Simulation summary

DD-RSH-CAM gives Cs2SeI4 (space group I4/mmm) (-2.4% biaxial strain in the (001) plane) a calculated band gap of 3.4 eV.
HSE06 hybrid DFT gives CdHgS2 (space group I-42d) a calculated band gap of 1.2 eV.
DFT-LDA gives Sc4GaN5 (space group R-3m) a calculated band gap of 0.2 eV.
HISS gives MnGa4 intermetallic (space group Im-3m) (+1% biaxial strain in the (001) plane) a calculated band gap of 0.0 eV. In experiments on unstrained MnGa4 (Im-3m), the band gap is 0 eV (a metal, no gap).
HSE06 hybrid DFT gives Zr4CoNi intermetallic (space group I422) a calculated band gap of 0.0 eV.
rev-vdW-DF2 gives MgAs2O6 (space group P-31m) a calculated band gap of 2.8 eV.
HSE06 hybrid DFT predicts that Ba2Ca2P2O (space group I4/mmm) (on the lattice of Ba2Ca2As2O) has a calculated band gap of 1.3 eV.
PBEsol+D3(BJ) gives copper cadmium indium selenide (CuCd2InSe4) (space group Cm) (+1% biaxial strain in the (010) plane) a calculated band gap of 0.0 eV. Experiment gives unstrained CuCd2InSe4 (alloy, F-43m) a band gap of 1.05 eV.
r2SCAN+SOC predicts that RbCdSbBr3Cl3 (space group P1) has a calculated band gap of 3.2 eV.
HSE06 hybrid DFT gives Hf3TiRh2 intermetallic (space group P4mm) (-2.25% biaxial strain in the (001) plane) a calculated band gap of 0.0 eV.
optB88-vdW+U gives lead zinc telluride (Pb3Zn2Te5) (space group R3m) a calculated band gap of 0.9 eV.
SCAN predicts that molybdenum vanadium carbide (MoVC2) (space group P6_3/mmc) has a calculated band gap of 0.0 eV.